Computed values

crystal; symmetry; case; measured; method; remark; result
La6Sn3O2; I4/mmm, #139; -; -; r2SCAN; -; "unit-cell parameter a 4.920 Å; lattice parameter c 26.54 Å; ρ 6.314 g/cm³; average nearest-neighbour interatomic distance 2.723 Å; shortest bond length from La to its first coordination sphere 2.450 Å; maximum first-shell La–neighbour separation r_max 2.522 Å"
MnPd4CuGa2; P4/mmm, #123; pressurized to 3 GPa; -; PBEsol; -; "unit-cell parameter a 4.399 Å; lattice parameter c 5.629 Å; ρ 10.42 g/cm³; average nearest-neighbour interatomic distance 2.611 Å; shortest bond length from Mn to its first coordination sphere 2.613 Å; maximum first-shell Mn–neighbour separation r_max 3.111 Å"
CaZn2O3; P3m1, #156; pressurized to 12 GPa; -; PBEsol; -; "unit-cell parameter a 3.258 Å; lattice parameter c 8.070 Å; ρ 4.899 g/cm³; average nearest-neighbour interatomic distance 1.951 Å; shortest bond length from Zn to its first coordination sphere 1.904 Å; maximum first-shell Zn–neighbour separation r_max 1.970 Å"
TaSe2; P-6m2; -; a = 3.43 Å (4Ha), density = 8.665 g/cm³ (4Ha); r2SCAN+D3(BJ); -; "unit-cell parameter a 3.450 Å; lattice parameter c 25.68 Å; ρ 8.501 g/cm³; average nearest-neighbour interatomic distance 2.593 Å"
Pb2ZnHgTe4; P2/m, #10; -; -; r2SCAN; -; "unit-cell parameter a 7.617 Å; unit-cell edge length b 4.395 Å; lattice parameter c 7.642 Å; ρ 8.192 g/cm³; average nearest-neighbour interatomic distance 3.031 Å; angle between the a and c axes of the conventional cell 109.4 deg"
Mg2Zn3S2Te3; R3m, #160; under uniaxial strain of -3% in the [1-100] direction; -; HSE06; -; "unit-cell parameter a 4.133 Å; lattice parameter c 52.32 Å; ρ 4.361 g/cm³; average nearest-neighbour interatomic distance 2.488 Å; shortest bond length from S to its first coordination sphere 2.343 Å; maximum first-shell S–neighbour separation r_max 2.513 Å"
SnSi7C2Ge6; R3m, #160; +1.6% isotropic strain within the (0001) plane; -; r2SCAN; -; "unit-cell parameter a 3.845 Å; lattice parameter c 73.97 Å; ρ 4.077 g/cm³; average nearest-neighbour interatomic distance 2.244 Å; shortest bond length from Ge to its first coordination sphere 2.367 Å; maximum first-shell Ge–neighbour separation r_max 2.646 Å"
CaNiPt3S5O3; Cm, #8; -; -; r2SCAN; not the ground state; "unit-cell parameter a 11.44 Å; unit-cell edge length b 6.707 Å; lattice parameter c 7.900 Å; ρ 6.072 g/cm³; average nearest-neighbour interatomic distance 2.188 Å; angle between the a and c axes of the conventional cell 126.3 deg"
C7H8N4S; P2_1, #4; -; -; HSE06+D3; -; "unit-cell parameter a 4.417 Å; unit-cell edge length b 5.316 Å; lattice parameter c 17.35 Å; ρ 1.473 g/cm³; average nearest-neighbour interatomic distance 1.188 Å; angle between the a and c axes of the conventional cell 93.64 deg"
MnFe4Co2Pd; I4/mmm, #139; -; -; r2SCAN; -; "unit-cell parameter a 5.815 Å; lattice parameter c 5.843 Å; ρ 8.448 g/cm³; average nearest-neighbour interatomic distance 2.522 Å"
ScTiPd6; P4/mmm, #123; -1% isotropic strain within the (001) plane; -; r2SCAN; -; "unit-cell parameter a 3.899 Å; lattice parameter c 7.976 Å; ρ 10.02 g/cm³; average nearest-neighbour interatomic distance 2.746 Å; shortest bond length from Ti to its first coordination sphere 2.743 Å; maximum first-shell Ti–neighbour separation r_max 2.757 Å"
C6H4Br2O2Se; Pc; -; a = 4.015, b = 11.236 Å (120 K, X-ray diffraction, on the paper's own axes); r2SCAN+D3(BJ); -; "unit-cell parameter a 4.004 Å; unit-cell edge length b 11.19 Å; lattice parameter c 9.747 Å; ρ 2.782 g/cm³; average nearest-neighbour interatomic distance 1.352 Å; angle between the a and c axes of the conventional cell 108.5 deg"
C3H6O; P2_1/c, #14; -; a = 9.464, c = 8.939 Å (3 K, neutron powder diffraction, on the paper's own axes); r2SCAN+D3(BJ); -; "unit-cell parameter a 9.262 Å; unit-cell edge length b 4.033 Å; lattice parameter c 8.848 Å; ρ 1.180 g/cm³; average nearest-neighbour interatomic distance 1.107 Å; angle between the a and c axes of the conventional cell 98.44 deg"
Cs3Rb3Bi2; P3m1, #156; +0.8% isotropic strain within the (0001) plane; -; HSE06; -; "unit-cell parameter a 6.609 Å; lattice parameter c 11.93 Å; ρ 3.950 g/cm³; average nearest-neighbour interatomic distance 3.883 Å; shortest bond length from Cs to its first coordination sphere 3.933 Å; maximum first-shell Cs–neighbour separation r_max 4.337 Å"
phi-AgIn2; -; under uniaxial strain of -1.5% in the [001] direction; unstrained AgIn2 (tetragonal, I4/mcm): a = 6.869, c = 5.604 Å; r2SCAN; doubtful: the k-mesh, or the interpolation on it, may be too coarse; "unit-cell parameter a 6.891 Å; lattice parameter c 5.649 Å; shortest bond length from Ag to its first coordination sphere 2.825 Å"
Mg6ZnAl; Cmmm, #65; chemically ordered, P4/mmm; -; r2SCAN; -; "unit-cell parameter a 6.067 Å; unit-cell edge length b 6.127 Å; lattice parameter c 8.659 Å; ρ 2.458 g/cm³; average nearest-neighbour interatomic distance 3.033 Å"
IrSi; P2_1/c, #14; -; IrSi (Pnma): density = 13.1 g/cm³; r2SCAN; -; "unit-cell parameter a 4.603 Å; unit-cell edge length b 4.537 Å; lattice parameter c 5.761 Å; ρ 13.26 g/cm³; average nearest-neighbour interatomic distance 2.395 Å; angle between the a and c axes of the conventional cell 113.5 deg"
Cd8Mg2SeSTe8; P1, #1; pressurized to 1.5 GPa; -; r2SCAN; -; "unit-cell parameter a 7.780 Å; unit-cell edge length b 9.012 Å; lattice parameter c 9.994 Å; ρ 5.399 g/cm³; average nearest-neighbour interatomic distance 2.685 Å; shortest bond length from Se to its first coordination sphere 2.536 Å"
hexagonal LiO; P63/mmc; +1.5% uniaxial strain along [1-100]; "unstrained LiO (P63/mmc): density = 2.31 g/cm³; unstrained LiO (P63/mmc): a = 3.183, c = 7.726 Å (diffraction)"; HSE06; -; "unit-cell parameter a 3.151 Å; lattice parameter c 7.607 Å; ρ 2.354 g/cm³; average nearest-neighbour interatomic distance 1.774 Å; shortest bond length from Li to its first coordination sphere 1.957 Å; maximum first-shell Li–neighbour separation r_max 2.173 Å"
epsilon-Cu3Sn; Pmmn, #59; -; a = 4.32, b = 5.49, c = 4.74 Å (diffraction, on the paper's own axes), density = 8.9 g/cm³ (orthorhombic Cu3Ti type); r2SCAN; -; "unit-cell parameter a 4.282 Å; unit-cell edge length b 5.474 Å; lattice parameter c 4.800 Å; ρ 9.130 g/cm³; average nearest-neighbour interatomic distance 2.612 Å; shortest bond length from Cu to its first coordination sphere 2.581 Å"
RbLiGeF6; P312, #149; +1% isotropic strain within the (11-20) plane; -; HSE06; -; "unit-cell parameter a 5.221 Å; lattice parameter c 6.140 Å; ρ 3.225 g/cm³; average nearest-neighbour interatomic distance 1.947 Å; shortest bond length from Li to its first coordination sphere 2.041 Å; maximum first-shell Li–neighbour separation r_max 2.069 Å"
MnCo3Pt2Ni2; P-4m2, #115; -; -; PBEsol; -; "unit-cell parameter a 3.632 Å; lattice parameter c 7.246 Å; ρ 12.84 g/cm³; average nearest-neighbour interatomic distance 2.533 Å"
FeRhPdMn; I-4m2; at 9 GPa; -; PBEsol; -; "unit-cell parameter a 3.791 Å; lattice parameter c 7.017 Å; ρ 10.54 g/cm³; average nearest-neighbour interatomic distance 2.583 Å; shortest bond length from Pd to its first coordination sphere 2.583 Å; maximum first-shell Pd–neighbour separation r_max 2.681 Å"
Mg4MnCd3S4Te4; Cm, #8; under uniaxial strain of +1.5% in the [010] direction; -; r2SCAN; -; "unit-cell parameter a 13.98 Å; unit-cell edge length b 8.829 Å; lattice parameter c 10.16 Å; ρ 4.108 g/cm³; average nearest-neighbour interatomic distance 2.560 Å; shortest bond length from Mg to its first coordination sphere 2.439 Å"